Calculated properties

[DFT-HSE06] Rb2CeCl6 (space group P-3m1): calculated E_g^dir = 3.15 eV
[DFT-HSE06] LiCaAlF6 (space group P312): calculated E_g^dir = 9.91 eV, density ρ = 3.06 g/cm3; vs observed: LiCaAlF6 (P-31c): optical gap = 10.7 eV (optical absorption edge); LiCaAlF6 (colquiriite, P-31c): density = 2.94 g/cm³ (measured specific gravity)
[DFT-HSE06] AgPd2Br5 (space group C2/c): calculated band gap = 1.4 eV
[r2SCAN+U] ZnNi2O4 (space group Imma): cell volume per atom = 10 A^3/atom
[r2SCAN+rVV10] RbMnO2 (space group P21/m): density ρ = 4.71 g/cm3, atomization energy per atom = 4.46 eV per atom
[DFT-PBE] LiScGeO4 (space group Imma): density ρ = 4.15 g/cm3, energy relative to competing phases = 59 meV/atom, atomization energy per atom = 5.55 eV per atom
[DFT-r2SCAN] LiCaAuC4 (space group C2): cell volume per atom = 17 A^3/atom
[DFT-r2SCAN] Cu2As2O7 (space group C2/m): cell volume per atom = 12 A^3/atom; vs observed: Cu2As2O7 (C2/c): volume = 12.40 Å³/atom (293 K, diffraction)